rMS-RPBEl gives an isolated sheet of trigonal V₂CS₂ in P3̄m1, No. 164 (1 layer) (remark: doubtful: it includes the strain energy of another functional's geometry) a ΔH_f of -0.73 eV atom⁻¹.
DFT (PBEsol) predicts that S substituting for Se in Sr2Mn2OSe2F2 in I4/mmm (1 in 8) has a net spin magnetization integrated over the cell of 0.000 μB and a maximum local spin moment of 3.817 μB.
BEEF-vdW predicts that tetragonal Ca₂ScPd₃ (101) in P4/mmm, No. 123 (9.6 Å film) (remark: doubtful: it includes the strain energy of another functional's geometry) has a surface formation energy of 1.18 J m-2.
MVS gives tetragonal ordered In₀.₅Ga₀.₅N in P4̄m2, No. 115 a theoretical maximum gap around the Fermi energy of 0.996 eV and a theoretical occupied-unoccupied gap of 0.996 eV. When In0.5Ga0.5N (alloy, wurtzite, P63mc) is measured, the band gap is 1.75 eV (film, 295 K, optical absorption).